First-principles data

Task: estimate the DFT (PBEsol) result for In7P2As3Sb2 in R3m (remark: without LO-TO splitting).
Answer: highest zone-center phonon 303 cm-1

Task: estimate the DFT (r2SCAN) result for ordered Cs0.25K0.75H in #139 (remark: without LO-TO splitting).
Answer: highest zone-center phonon 698 cm-1

Q: What does DFT (r2SCAN) give for ThCaF6 in #225 (remark: without LO-TO splitting)?
A: The highest zone-center phonon is 573 cm-1.

Q: What does HSE12s give for In2S in #63 (-4.5% equibiaxial strain in (001)) (remark: without LO-TO splitting)?
A: The highest zone-center phonon is 212 cm-1.

Q: What does DFT (r2SCAN) give for ThCs2Br5I in #107 (-1.6% strain applied along the [100] axis) (remark: without LO-TO splitting)?
A: The highest zone-center phonon is 190 cm-1.

Task: estimate the optB88-vdW result for rock-salt ScSe in #225 (remark: without LO-TO splitting).
Answer: highest zone-center phonon 233 cm-1

Q: What does DFT (r2SCAN) give for GaV3O8 in #8 (-2.4% strain applied along the [010] axis) (remark: without LO-TO splitting)?
A: The highest zone-center phonon is 939 cm-1.

Task: estimate the hybrid DFT (HSE06) result for LaAuZnGa2 in I-4m2 (on the lattice of LaCuZnGa2) (remark: without LO-TO splitting).
Answer: highest zone-center phonon 255 cm-1

Task: estimate the hybrid DFT (HSE06) result for SnZnCu2SeTe3 in #8 (remark: without LO-TO splitting).
Answer: highest zone-center phonon 213 cm-1

Q: What does DFT (PBEsol) give for In2Ga4AlP7 in Imm2 (+1% uniaxial strain along [100]) (remark: without LO-TO splitting)?
A: The highest zone-center phonon is 439 cm-1.

Q: What does HSE06+D3(BJ) give for Sn2ZrS3Se3 in #156 (-1% equibiaxial strain in (0001)) (remark: without LO-TO splitting)?
A: The highest zone-center phonon is 356 cm-1.

Task: estimate the DFT (PBEsol) result for ordered Ti0.5Zr0.5WN2 in #38 (remark: without LO-TO splitting).
Answer: highest zone-center phonon 652 cm-1

Task: estimate the DFT (r2SCAN) result for Al2GaSc3N6 in #156 (in the unit cell of In3GaAl2N6) (remark: without LO-TO splitting).
Answer: highest zone-center phonon 752 cm-1

Task: estimate the rVV10 result for BN in #42 ([001], [010] shear strain component = +1.8%) (remark: without LO-TO splitting).
Answer: highest zone-center phonon 1323 cm-1
When unstrained BN (hexagonal, AA' stacking, P63/mmc) is measured, the highest zone-centre phonon is 1367 cm⁻¹ (infrared spectroscopy).

Task: estimate the PET-MAD-S 1.6 (machine-learned potential) result for K2HSI in P21/m (remark: without LO-TO splitting).
Answer: highest zone-center phonon 2617 cm-1

Task: estimate the GAM result for InLiTe2 in #164 (remark: without LO-TO splitting).
Answer: highest zone-center phonon 206 cm-1

Q: What does DFT (PBEsol) give for Pb4SnSe2Te3 in R3m (-4.5% biaxial strain in the (0001) plane) (remark: without LO-TO splitting)?
A: The highest zone-center phonon is 149 cm-1.

Q: What does DFT (PBEsol) give for Co2TaMg in #123 (+0.8% equibiaxial strain in (001)) (remark: without LO-TO splitting)?
A: The highest zone-center phonon is 318 cm-1.

Q: What does vdW-DF2 give for Bi2Au3La3SbH3 in #146 (remark: without LO-TO splitting)?
A: The highest zone-center phonon is 1326 cm-1.

Q: What does rev-vdW-DF2 give for NiZr3 in #123 (remark: without LO-TO splitting)?
A: The highest zone-center phonon is 211 cm-1.

Task: estimate the PET-OMat-S (machine-learned potential) result for ordered MgS0.6Se0.4 in #119 (remark: without LO-TO splitting).
Answer: highest zone-center phonon 379 cm-1

Q: What does hybrid DFT (HSE06) give for ZnCa4 in #139 (remark: without LO-TO splitting)?
A: The highest zone-center phonon is 174 cm-1.

Task: estimate the DFT (PBEsol) result for IrPTe in #198 (remark: without LO-TO splitting).
Answer: highest zone-center phonon 381 cm-1

Q: What does DFT (PBEsol) give for B20 PtAl in P213 (+0.8% biaxial strain in the (111) plane) (remark: without LO-TO splitting)?
A: The highest zone-center phonon is 343 cm-1.

Task: estimate the DFT (r2SCAN) result for ZnCd2BeTe4 in #160 (+3% equibiaxial strain in (0001)) (remark: without LO-TO splitting).
Answer: highest zone-center phonon 462 cm-1

Task: estimate the PET-OMAD-S (machine-learned potential) result for SnTi5 in #65 (remark: doubtful: it relaxed to a cell whose proportions differ from the given one's by over 8%; without LO-TO splitting).
Answer: highest zone-center phonon 261 cm-1

Q: What does MACE-MPA-0 (machine-learned potential) give for InTlK2Br4 in #10 (remark: without LO-TO splitting)?
A: The highest zone-center phonon is 110 cm-1.

Task: estimate the DFT (r2SCAN) result for AlNi2Si in #225 (in the unit cell of Ru2AlSi) (remark: without LO-TO splitting).
Answer: highest zone-center phonon 265 cm-1

Q: What does WC give for TiMnF6 in #225 (remark: without LO-TO splitting)?
A: The highest zone-center phonon is 618 cm-1.

Task: estimate the rVV10 result for SeOF2 in P21/m (at 3 GPa) (remark: without LO-TO splitting).
Answer: highest zone-center phonon 965 cm-1

Task: estimate the DFT (PBEsol) result for In2PdNi in P4/mmm (+4.5% shear strain between [001] and [100]) (remark: without LO-TO splitting).
Answer: highest zone-center phonon 204 cm-1

Q: What does hybrid DFT (HSE06) give for MgSrBa in #216 (remark: without LO-TO splitting)?
A: The highest zone-center phonon is 140 cm-1.